## cubic germanium monotelluride (Fm-3m, cubic)
MS2 results
volume: 25.4 Å³ per atom
measured: volume 27.16 Å³/atom (diffraction)

## LaAlO3 (Imma)
MACE-MPA-0+D3(BJ) (machine-learned potential) results
volume: 10.9 Å³ per atom
measured: LaAlO3 (Pm-3m): volume 11.08 Å³/atom (diffraction)